Formula  Symmetry  Method  Mean atomic volume [Å³/atom]  observed
Lu2P4Y3  No. 12  DFT-r2SCAN  24.0  -
AsN2Th2  No. 12  DFT-r2SCAN  22.1  -
MnF3  C2/c  r²SCAN+rVV10  12.3  volume = 12.55 Å³/atom (diffraction)
AsBaCaH  No. 187  DFT-PBE  25.4  -
Ba2K2O9Te2  No. 164  DFT-HSE06  15.1  -
Nb3W2Ge3  C2/m  DFT-r2SCAN  16.0  -
Lu(OH)2Br  P21/m  r²SCAN+D4  12.2  -
Cr2Pt5Rh  No. 139  DFT-PBE  14.8  -
Cs2PbSn3Sr  No. 11  DFT-r2SCAN  43.4  -
AgTiZnZr  No. 216  DFT-r2SCAN  18.2  -
Br2Cl2KMn  No. 148  DFT-PBE  30.8  -
α-Cr  -  DFT-PBE  11.8  volume = 11.99 Å³/atom (diffraction)
BrFHg4O2  No. 9  r²SCAN+rVV10  19.9  -
CoSiW  No. 40  DFT-r2SCAN  12.0  -
Co2Cs3O5  No. 1  r²SCAN+U  19.9  -
CsCuLa2Se4  No. 63  r²SCAN+rVV10  29.9  volume = 29.83 Å³/atom (diffraction)
Hf2GeO6  C2/c  DFT-r2SCAN  10.8  -
Al3Mn2Si2  No. 139  DFT-r2SCAN  12.4  -
Nb4NiSi  No. 124  DFT-PBE  16.1  -
FTl  No. 198  DFT-PBE  24.8  FTl (Pma2): volume = 20.52 Å³/atom (diffraction)
HNi  No. 221  DFT-PBE  7.3  -
rock-salt ThN  Fm-3m  r²SCAN+rVV10  17.1  volume = 17.07 Å³/atom (diffraction)
BaFInSi  No. 129  DFT-HSE06  23.9  -
Li2Tl  Cmcm  DFT-PBE  19.4  -